Calculated properties

* Pb2ZrTiO6 (Pmm2, #25), [100]–[001] shear strain: +3.38%: PBE (remark: doubtful) average electron effective mass 1.08 m0
* Hf2TiSnS8 (Cm), +1.5% biaxial strain in the (100) plane: PBE+D3(BJ) strain energy 4.400 meV per atom, avg. in-plane stress (+ = tension) 2.277 GPa
* PbHgSeTe (R3m, #160): PBEsol (remark: without LO-TO splitting) highest Γ-point phonon frequency 149 cm⁻¹
* CuSbSe2 (Pmn21, #31): LDA computed band-gap energy 0.00 eV; vs experiment: CuSbSe2 (Pnma): optical gap 1.04 eV (taken as an indirect gap, at an unstated temperature, by diffuse reflectance, on a powder)
* LaRhSi3 (I4mm, #107), [100]–[001] shear strain: +3.6%: PBEsol electronic density of states near the Fermi level (within about 0.2 eV) 0.351 states/eV per atom, strain energy 5.109 meV per atom, stress in shear 2.607 GPa
* Hf2Zr2NbC3N2 (Imm2, #44), (100) biaxial strain, ε = -3%: r²SCAN electronic density of states near the Fermi level (within about 0.2 eV) 0.233 states/eV per atom, strain energy 42.51 meV per atom, avg. in-plane stress (+ = tension) -19.63 GPa
* MgZnSe2 (P3m1, #156): PBEsol average electron effective mass 0.13 m0
* La3CrPbO8 (Cmcm, #63): PBE+U volume per atom 16.4 Å³/atom
* wurtzite InSb (P63mc, #186), -1.5% [1-100] uniaxial strain: PET-OMAD-S (machine-learned potential) (remark: without LO-TO splitting) highest Γ-point phonon frequency 175 cm⁻¹; vs experiment: unstrained InSb (zinc blende, F-43m): highest zone-centre phonon 180 cm⁻¹ (Raman spectroscopy)
* w-BN (P63mc, #186), (0001) biaxial strain, ε = -1.5%: GW (G0W0@PBE) computed band-gap energy 6.57 eV; vs experiment: unstrained BN (hexagonal, P63/mmc): band gap 6.4 eV (approximate)
* Ga2AlAs3 (I-4m2, #119): PET-OMat-S (machine-learned potential) formation energy from the elements -0.38 eV atom⁻¹
* KSnI2Br (Amm2, #38), at 6 gigapascals: r²SCAN cell length a 5.567 Å, lattice parameter b 11.63 Å, lattice parameter c 11.26 Å, crystallographic density Dx 4.479 g cm⁻³, mean nearest-neighbor separation 2.947 Å, d_min(Br–first shell) 2.699 Å
* TiTaS4 (P-6m2), at 0.5 GPa: rev-vdW-DF2 electronic density of states near the Fermi level (within about 0.2 eV) 0.517 states/eV per atom
* dhcp Al, initial structure: P63/mmc: EAM (force field) volume per atom 16.7 Å³/atom; vs experiment: Al (Fm-3m): volume 16.60 Å³/atom (diffraction)
* SiC (Cm): r²SCAN formation energy from the elements -0.06 eV atom⁻¹; vs experiment: SiC (phase not stated): formation enthalpy -0.33 eV/atom
* TaTeSe, sheet, +0.8% uniaxial strain in its plane, at right angles to a shortest lattice vector: r²SCAN cell length a 3.575 Å, lattice parameter b 6.243 Å, mean nearest-neighbor separation 2.665 Å, thickness d from the bottommost to the topmost atom 3.804 Å, d_min(Ta–first shell) 2.593 Å, longest center-to-vertex distance in the Ta coordination polyhedron 2.820 Å
* SbBN2 (R3, #146): r2SCAN+D4 computed minimum direct band gap 2.923 eV
* Li3FeN2 (Ibam, #72), -1.2% [010] uniaxial strain: PBEsol longest center-to-vertex distance in the N coordination polyhedron 2.125 Å, mean lateral strain ε_lat 0.091 %
* MgZnO2 (P3m1): GW (G0W0@LDA) computed minimum direct band gap 3.663 eV; vs experiment: MgZnO2 (alloy, P63mc): band gap 4.5 eV (film)
* Al3B5N8 (Amm2, #38), at 6 gigapascals: rev-vdW-DF2 hole effective mass mh* harmonically averaged over directions 1.034 m0
* Mg2CdZnO4 (P3m1, #156): MACE-MPA-0 (machine-learned potential) elastic tensor component C44 28.87 GPa
* cubic RuSe2, at 6 gigapascals: MACE-MPA-0 (machine-learned potential) volume per atom 17.6 Å³/atom; vs experiment: RuSe2 (Pa-3) at ambient pressure: volume 17.41 Å³/atom (diffraction)
* ScPb2NbO6 (Amm2, #38), ε_biax = +2% in the (001) plane, all other strains zero: PBEsol lowest optical phonon frequency at Γ (imaginary shown as negative) 38.76 cm⁻¹, direction-averaged optical dielectric constant 6.148, direction-averaged n(0) 2.480
* FePt2Ni (P-6m2, #187): PBEsol (remark: doubtful) electronic density of states near the Fermi level (within about 0.2 eV) 1.067 states/eV per atom